DFT results

1. tetragonal Ca₂CoGe₂O₇ (P-42₁m): r²SCAN largest on-site spin moment 2.640 μB
2. monoclinic Zn₂V₃FeO₈ (C2/m): PBE+U largest on-site spin moment 4.280 μB
3. rhombohedral Cs₄MnNi₃F₁₂ (R-3m): r²SCAN largest on-site spin moment 4.642 μB
4. tetragonal Mn₂GaAl₂ (P4/m): GGA-PBE largest on-site spin moment 2.460 μB
5. hexagonal K₆MnO₄ (P6₃mc), antiferromagnetic order between adjacent (0001) planes: PBE+U largest on-site spin moment 4.413 μB
6. cubic Li₂GdIn (Fm-3m): GGA-PBE largest on-site spin moment 6.825 μB
7. tetragonal lead ferrotantalate (Pb₂FeTaO₆) (P4/mmm): HSE (remark: not the ground state) largest on-site spin moment 4.039 μB; vs lab value: Pb2FeTaO6 (alloy, R3m): ordered moment 3.08 μB (for Fe, 10 K, neutron powder diffraction)
8. orthorhombic MnCoF₄ (Cmmm), ε_[100] = -0.8%, uniaxial: LDA+U largest on-site spin moment 4.537 μB
9. BaSrFeBiO6 (F-43m), +1% uniaxial strain along [110]: r²SCAN (remark: not the ground state) largest on-site spin moment 2.612 μB
10. monoclinic CdMnTe₂ (Cm), ε_[100] = +1.5%, uniaxial: PBE+U largest on-site spin moment 4.520 μB
11. orthorhombic Zr₂VRu₃Si₃ (Amm2), +5.4% shear deformation between [100] and [010]: GGA-PBE (remark: doubtful: differences from other cells or methods may come from unequal k-meshes, smearings or other settings) largest on-site spin moment 0.952 μB
12. monoclinic Co₂Pd₁₁Al₅ (C2/m): GGA-PBE largest on-site spin moment 1.500 μB
13. monoclinic Cs₂Ni₂Cl₃I₃ (Cm), ε_[001] = +1%, uniaxial: HSE largest on-site spin moment 1.601 μB
14. rhombohedral Li₆Ni₂Tl₃ (R-3m): GGA-PBE largest on-site spin moment 0.000 μB
15. CoS2 (Pa-3): HSE largest on-site spin moment 1.116 μB; vs lab value: ordered moment 0.882 μB (pyrite type, single crystal, for Co, 20 K, unpolarised neutron diffraction)
16. triclinic Ba₃NbV₂O₉ (P1): PBE+U largest on-site spin moment 1.820 μB
17. Hg2Zn2V2O9 (P-3c1): PBE+U largest on-site spin moment 0.000 μB
18. trigonal LiCrAsCl (P3m1): TPSS largest on-site spin moment 3.052 μB
19. rhombohedral Ag₂Cr₃BiO₈ (R-3m): PBE+U largest on-site spin moment 2.920 μB
20. cubic cadmium dichromium tetraoxide (CdCr₂O₄) (Fd-3m), keeping the CoCr₂O₄ lattice: LDA largest on-site spin moment 2.949 μB
21. monoclinic Sr₃MnGaO₆ (C2/c): r²SCAN largest on-site spin moment 3.700 μB
22. monoclinic OsFe₂Rh₁₁C₆ (Cm): GGA-PBE largest on-site spin moment 1.940 μB
23. antifluorite dipotassium hexachlororhenate (Fm-3m): GGA-PBE (remark: not the ground state) largest on-site spin moment 2.341 μB; vs lab value: ordered moment 2.6 μB (for Re, 4.2 K)
24. triclinic PdFe₃F₈ (P1): PBE+U largest on-site spin moment 3.820 μB